Calculated properties

formula	symmetry	system	lab value	method	remark	result
Na$_2$LiSbSe$_4$	I$\bar{4}$, no. 82	-	-	DFT-r2SCAN	doubtful: it relaxed to a cell whose proportions differ from the given one's by over 8%	directional harmonic mean hole mass ⟨1/m$_h$*⟩⁻¹ 1.302 m₀
H5PCl2	Imm2	-	-	SevenNet-l3i5+D3(BJ) (machine-learned potential)	-	lowest zone-centre optic mode frequency (negative when imaginary) 56.27 cm-1
ZnB4O7	Cmcm	-	-	DFT (LDA)	doubtful: it includes the strain energy of another functional's geometry	formation energy per atom -2.60 eV per atom
NbS2	P63/mmc	started as P63/mmc	NbS2 (3-layer polytype, R3m): bulk modulus 57 GPa (powder X-ray diffraction in a diamond anvil cell to 14 GPa)	rVV10	-	bulk modulus K 51 GPa
Cd$_4$BeS$_5$	R3m, no. 160	-	-	DFT-r2SCAN	-	conduction-band effective mass 0.19 m₀
MgP$_2$O$_6$	P$\bar{3}$1m, no. 162	-	-	DFT-PBEsol	-	elastic constant C$_{13}$ 54.28 GPa; elastic constant C$_{33}$ 233.9 GPa; elastic constant C$_{44}$ 71.03 GPa; ν$_{VRH}$ 0.233; longitudinal wave speed c$_L$ in a polycrystal 9.268 km/s; isotropic aggregate V$_S$ 5.468 km/s
Cs$_4$BiSbO$_5$	Cm, no. 8	-	-	MACE-MPA-0+D3(BJ) (machine-learned potential)	-	formation energy per atom -1.60 eV per atom
Fe$_6$Ga$_2$N	P4/mmm, no. 123	ε$_{biax}$ = +2.4% in the (001) plane	-	PBEsol+SOC	-	average DOS within approximately ±0.2 eV of the Fermi level 0.822 states/eV per atom; largest local spin magnetic moment μ$_{spin}$ 2.174 Bohr magnetons; magnitude of the largest atomic orbital magnetic moment 0.051 Bohr magnetons
CrPt$_6$Cu	Fm$\bar{3}$m, no. 225	under an applied pressure of 4 GPa	-	MGGAC	-	average DOS within approximately ±0.2 eV of the Fermi level 1.079 states/eV per atom; spin polarization near E$_F$ 11.34 %; largest local spin magnetic moment μ$_{spin}$ 3.319 Bohr magnetons
Nb$_8$Ni	I4/mmm, no. 139	-	-	MACE-MPA-0 (machine-learned potential)	without LO-TO splitting	highest-frequency Γ mode without LO–TO splitting 204 cm-1
Ti$_3$ZrC$_3$	Cmcm, no. 63	in the unit cell of Ti$_3$VC$_3$	-	DFT-HSE06	-	computed band gap 0.00 eV
Os$_2$PO$_5$	I4$_1$/amd, no. 141	-2% axial strain in the [001] direction	-	DFT-PBEsol	-	volume per atom 11.4 Å^3/atom
ordered AlP$_{0.25}$As$_{0.25}$Sb$_{0.5}$	Cm, no. 8	-1.5% axial strain in the [001] direction	-	DFT-PBEsol	-	directional harmonic mean hole mass ⟨1/m$_h$*⟩⁻¹ 0.228 m₀; energy difference ΔE with respect to the unstrained lattice 1.645 meV atom⁻¹; σ$_{uniaxial}$ (tensile > 0) -1.359 GPa
Sc$_2$CoAs	Amm2, no. 38	ε$_{biax}$ = +1.2% in the (010) plane	-	DFT-r2SCAN	-	volume per atom 17.5 Å^3/atom
Cs$_3$AsO$_4$	Imm2, no. 44	-	-	DFT-r2SCAN	doubtful	directional harmonic mean hole mass ⟨1/m$_h$*⟩⁻¹ 4.540 m₀
ordered Hg$_{0.2}$Cd$_{0.8}$Te	R3m, no. 160	-	-	PET-MAD-S 1.6 (machine-learned potential)	-	formation energy per atom -0.51 eV per atom